Formula  Space group  Case  measured  Theory  Remark  Result
AlCu  R-3m  in the PtCu lattice  -  DFT-PBE  -  average DOS within approximately ±0.2 eV of the Fermi level 0.336 states/eV per atom; mean Fermi speed 8.000 10⁵ m/s; free-carrier plasma energy averaged over all directions 8.028 eV; Drude plasma frequency for light polarized in the basal plane 7.658 eV; ħω_p,c 8.722 eV; ⟨ρλ⟩ (orientational average) 8.126 10⁻¹⁶ Ω m²
AlBN2  P3m1  -  -  HSE06@PBE  -  calculated electronic band gap 5.5 eV
Ga4Te3Se  P-3m1  P-3m1 order with 17% unlike pairs  -  PBE+D4  doubtful: it includes the strain energy of another functional's geometry  formation energy from the elements -0.3 eV atom⁻¹
KC  Immm  -  -  B3LYP  -  calculated lowest direct bandgap 4.963 eV
Zn2SeTe  R3m  -  ZnSe0.5Te0.5 (alloy, F-43m): band gap = 2.12 eV  MS2  -  calculated electronic band gap 0.9 eV
TiNb3C2N2  P-6m2  -  -  DFT (LDA)  doubtful: it includes the strain energy of another functional's geometry  formation energy from the elements -1.2 eV atom⁻¹
Ta4WTiC6  C2/m  +2.4% biaxial strain in the (100) plane, other dimensions held  -  vdW-DF-cx  -  calculated electronic band gap 0.0 eV
GeBi3SbSe7  P3m1  -  -  rVV10  -  formation energy from the elements -0.3 eV atom⁻¹
TaNbW2S4Se4  P-6m2  (0001) in-plane biaxial strain of +1.6%  -  GFN1-xTB (tight binding)  -  atomic volume 18 Å^3/atom
GaAl2BN4  Pm  -  -  DFT-HSE06  -  calculated electronic band gap 4.9 eV
ScSn2BiO6  Imm2  external pressure of 4 GPa  -  DFT-PBE  -  maximum first-shell O–neighbour separation r_max 2.204 angstrom; change in cell volume -5.491 %
MgRuO3  R-3  on the lattice of MgFeO3  -  DFT-PBEsol  -  net spin moment 0.1 Bohr magnetons per atom
zinc-blende AlP  F-43m  -  zone-centre TO phonon = 54.5 meV (zincblende)  PET-MAD-S 1.6 (machine-learned potential)  without LO-TO splitting  highest-frequency Γ mode without LO–TO splitting 434 cm⁻¹
SrMn2As2  P-3m1  AFM stacking of FM (11-20) layers  SrMn2As2 (trigonal CaAl2Si2-type, P-3m1): ordered moment = 3.6 μB (for Mn, neutron diffraction)  DFT (LDA)  -  largest atomic spin magnetic moment 3.314 μB
Na2V2O3S3  R3m  -  -  DFT-r2SCAN  doubtful  average DOS within approximately ±0.2 eV of the Fermi level 0.321 states/eV per atom
HfGeSi2O8  Immm  -  -  SevenNet-0 (machine-learned potential)  -  formation energy from the elements -2.5 eV atom⁻¹